- La2WO6 (R-3), (11-20) surface, 6.4 Å film: HSE06@PBE calculated bandgap 4.95 eV
- zinc-blende ZnS (F-43m), (110) surface, 17.1 Å film: HSE06@PBE calculated bandgap 3.53 eV; vs measured: bulk ZnS (zinc blende, F-43m): band gap = 3.7 eV
- scheelite lanthanum orthoniobate, (001) facet, d_slab = 5.7 Å: DFT-PBEsol calculated bandgap 4.17 eV; vs measured: bulk LaNbO4 (monoclinic fergusonite, C2/c): band gap = 4.35 eV (powder, UV-vis diffuse reflectance)
- zinc telluride (F-43m, #216): HSE06@PBE calculated bandgap 1.90 eV; vs measured: band gap = 2.25 eV (sphalerite, at Γ)
- NbMoN2 (P3m1, #156), (11-20) facet, d_slab = 5.8 Å: DFT-r2SCAN calculated bandgap 0.00 eV
- Mg4TeSe3 (R3m, #160): DFT-PBEsol calculated bandgap 1.48 eV
- Cu3Bi2 (P-3m1, #164): WC calculated bandgap 0.00 eV
- Mg2SiSe6S (R3, #146), 2D sheet, 2L: DFT (LDA) (remark: doubtful: the gap is so narrow that the bands may be crossed or inverted) calculated bandgap 0.07 eV
- InI, (001) film, about 12 Å thick: DFT-PBE calculated bandgap 1.49 eV
- aluminium antimonide (F-43m, #216), (110) facet, d_slab = 8.8 Å: DFT-PBE calculated bandgap 0.78 eV; vs measured: bulk AlSb (F-43m): band gap = 1.6 eV
- LaTiTaO6 (P312, #149): optB86b-vdW calculated bandgap 3.41 eV
- In4AlAs5 (Cm): DFT (LDA) calculated bandgap 0.00 eV
- Ti6CN5 (Cmmm, #65): DFT (LDA) calculated bandgap 0.00 eV
- Al2NP (R3m, #160), (11-20) facet, d_slab = 6.9 Å: DFT-r2SCAN calculated bandgap 1.77 eV
- zinc tin antimonide (I-42d, #122), (110) facet, d_slab = 6.6 Å: DFT (LDA) calculated bandgap 0.00 eV; vs measured: bulk ZnSnSb2 (chalcopyrite, I-42d): band gap = 0.4 eV
- Ru2GaP (P21, #4), (100) facet, d_slab = 14.3 Å: DFT-PBEsol calculated bandgap 0.00 eV